First-principles data

formula & space group & system & method & volume [Å³/atom] & expt. \\
\hline
ordered TiSi$_{0.5}$Ge$_{1.5}$ & Cm, monoclinic & - & GGA-PBE & 18.1 & - \\
ScAlO$_{3}$ (scandium aluminate) & R3c, rhombohedral & uniaxial strain ε = -2.4% along [0001] & SevenNet-l3i5+D3(BJ) (machine-learned potential) & 9.7 & unstrained ScAlO3 (Pnma): volume = 9.30 Å³/atom (293 K, diffraction) \\